First-principles data

An atomically thin sheet of SnGeBi<sub>4</sub>Se<sub>8</sub> was studied in r²SCAN (remark: doubtful), where its CBM depth below vacuum equals 5.7 eV.
tetragonal SrNa<sub>2</sub>SiS<sub>4</sub> in I-42m was studied in r²SCAN, where its ΔE<sub>f</sub> equals -1.5 eV atom⁻¹.
AuBr in P42/ncm (-1.6% biaxial strain in the (001) plane) was studied in PBE+D3(BJ), where its strain along the (001) plane normal equals 2.051 %.
hexagonal molybdenum tungsten selenide MoWSe<sub>4</sub> in P-6m2 was studied in PBE+D3(BJ), where its V/N equals 20 A^3/atom.
Within PET-MAD-S 1.6 (machine-learned potential), triclinic sodium orthostannate in P-1 (-4.5% [001] uniaxial strain, lateral dimensions fixed) is found to have an energy difference ΔE with respect to the unstrained lattice of 7.726 meV per atom and an axial stress under uniaxial loading (tensile positive) of -3.813 GPa.
Within MACE-MPA-0 (machine-learned potential), LuAlSe3 in C2/m (remark: without LO-TO splitting) is found to have an ω<sub>max</sub>(Γ) of 322 cm^-1.
Within r2SCAN+D3(BJ), orthorhombic arsenic sulfoiodide in Pnma (-2% biaxial strain parallel to (001)) is found to have an a-axis lattice constant of 8.337 Å, a lattice parameter b of 3.782 Å, a unit-cell parameter c of 10.18 Å, a density of 4.840 g cm⁻³, a mean nearest-neighbour distance of 2.487 Å and a minimum distance from As to its nearest neighbors of 2.270 Å.
Within PBE+U, NaFeO2 in C2/m (+2% biaxial strain in the (001) plane) is found to have a magnetization M of 0.0 Bohr magnetons per atom. In experiments on unstrained NaFeO2 (R-3m), the saturation moment per atom is 1.25 μB (in a saturating field, pulsed-field magnetization to 25 T).
Within SevenNet-l3i5 (machine-learned potential), orthorhombic magnesium tin vanadium oxide MgSnV<sub>2</sub>O<sub>8</sub> in Amm2 is found to have a V/N of 13 A^3/atom.
orthorhombic Zn<sub>4</sub>SSe<sub>2</sub>Te in Aem2 was studied in GGA-PBEsol, where its harmonic mean of the directional hole effective masses equals 0.238 m0.
MnTiAsSb in P3m1 was studied in GGA-PBE, where its a-axis lattice constant equals 3.744 Å, its unit-cell parameter c equals 6.211 Å, its density equals 6.594 g cm⁻³ and its mean nearest-neighbour distance equals 2.598 Å.
Within SevenNet-l3i5 (machine-learned potential), orthorhombic CuCoPtNi intermetallic in Pmmm is found to have a ΔE<sub>f</sub> of -0.1 eV atom⁻¹.
monoclinic titanium tungsten carbide Ti<sub>5</sub>WC<sub>3</sub> in Cm (+2.25% shear deformation between [010] and [100]) was studied in GGA-PBEsol, where its mean nearest-neighbour distance equals 2.073 Å, its minimum distance from C to its nearest neighbors equals 2.046 Å and its distance from C to its farthest first-shell neighbor equals 2.129 Å.
tetragonal lead tetrafluoride in I4/mmm (under 2 GPa pressure) was studied in PBE+D3(BJ), where its a-axis lattice constant equals 4.300 Å, its unit-cell parameter c equals 7.762 Å, its density equals 6.551 g cm⁻³, its mean nearest-neighbour distance equals 2.049 Å, its distance from F to its farthest first-shell neighbor equals 2.150 Å and its ΔV/V<sub>0</sub> equals -6.881 %. When PbF4 (I4/mmm) at ambient pressure is measured, a = 4.247, c = 8.028 Å. When PbF4 (tetragonal, I4/mmm) at ambient pressure is measured, the density is 6.7 g/cm³ (298 K).
Within PET-OMat-S (machine-learned potential), Cd4SSeTe2 in Pm, no. 6 (remark: without LO-TO splitting) is found to have an ω<sub>max</sub>(Γ) of 242 cm^-1.
Within LAK, monoclinic TiNbMo<sub>4</sub> intermetallic in P2/m (remark: doubtful: it includes the strain energy of another functional's geometry) is found to have a ΔE<sub>f</sub> of -0.1 eV atom⁻¹.
Within GGA-PBE, trigonal Sr<sub>2</sub>In<sub>2</sub>AlPb intermetallic in P3m1 is found to have a density of 5.745 g cm⁻³, a mean nearest-neighbour distance of 3.103 Å, an a-axis lattice constant of 4.977 Å and an average Al-site bond length (3 nearest neighbors) of 2.901 Å.
orthorhombic strontium lead titanium oxide SrPbTi<sub>2</sub>O<sub>6</sub> in Pmm2 was studied in GGA-PBE (remark: doubtful), where its average electron effective mass equals 0.95 m0.
Si in C2/m (+1.6% biaxial strain in the (001) plane) was studied in r²SCAN (remark: without LO-TO splitting), where its ω<sub>max</sub>(Γ) equals 535 cm^-1. In experiments on unstrained Si (Fd-3m), the highest zone-centre phonon is 520.9 cm⁻¹ (Raman).
trigonal strontium manganese arsenide SrMn<sub>2</sub>As<sub>2</sub> in P-3m1 (-1% biaxial strain parallel to (0001)) was studied in LDA (remark: not the ground state), where its theoretical electronic band gap equals 0.0 eV.
MgCuO2 in P-6m2 was studied in vdW-DF-cx, where its frequency of the lowest Γ-point optical mode (negative values denote imaginary frequencies) equals 214.4 cm^-1.
Within GGA-PBE, B2 MnNi in Pm-3m is found to have a DOS at the Fermi level of 0.811 states/eV per atom, an average Fermi velocity of 3.402 10⁵ m/s, a degree of spin polarisation around E<sub>F</sub> of -65.94 % and a highest spin magnetic moment among all atomic sites of 3.429 Bohr magnetons.
tetragonal SrCaMn<sub>2</sub>Bi<sub>4</sub> intermetallic in P4mm (-2.4% [100] uniaxial strain) was studied in PET-OMat-S (machine-learned potential) (remark: not the ground state), where its V/N equals 29 A^3/atom.
Within SevenNet-l3i5 (machine-learned potential), hexagonal SrFI in P6<sub>3</sub>/mmc (remark: without LO-TO splitting) is found to have an ω<sub>max</sub>(Γ) of 235 cm^-1.
α-germanium telluride in R3m (+0.8% biaxial strain parallel to (11-20)) was studied in GGA-PBEsol, where its frequency of the lowest Γ-point optical mode (negative values denote imaginary frequencies) equals 77.88 cm^-1.
Within GGA-PBEsol, monoclinic Mg<sub>5</sub>AgAuZn<sub>5</sub> intermetallic in Pm (remark: doubtful: the average over energy may be far from the value at the Fermi level itself, and can even change the other way) is found to have an electronic density of states near the Fermi level (within about 0.4 eV) of 0.325 states/eV per atom.
Within GGA-PBE, an atomically thin sheet of ZrSeTe is found to have a mean nearest-neighbour distance of 2.786 Å, a thickness between the outermost atoms of 3.536 Å, an a-axis lattice constant of 3.815 Å and an average Zr-site bond length (6 nearest neighbors) of 2.829 Å.
Within PBE+D3(BJ), VReS2Te2 in #187 (+3% biaxial strain parallel to (0001)) is found to have a V/N of 20 A^3/atom.
An atomically thin sheet of indium gallium sulfide InGaS<sub>2</sub> was studied in PBEsol+D3(BJ) (remark: doubtful), where its ionisation energy equals 6.2 eV.
Within GGA-PBEsol, MgZn6O7 in R3m is found to have an a-axis lattice constant of 3.227 Å, a unit-cell parameter c of 55.18 Å, a density of 5.292 g cm⁻³, a mean nearest-neighbour distance of 1.972 Å, a minimum distance from Mg to its nearest neighbors of 1.963 Å and a distance from Mg to its farthest first-shell neighbor of 1.976 Å.
Within mBJ, monoclinic ZrHfN<sub>2</sub>O in Cm is found to have a theoretical minimum direct band gap of 2.842 eV.
rhombohedral gallium aluminum phosphide Ga<sub>3</sub>Al<sub>4</sub>P<sub>7</sub> in R3m (R3m chemical order, 14% hetero-pairs) was studied in GGA-PBEsol, where its theoretical minimum direct band gap equals 1.790 eV.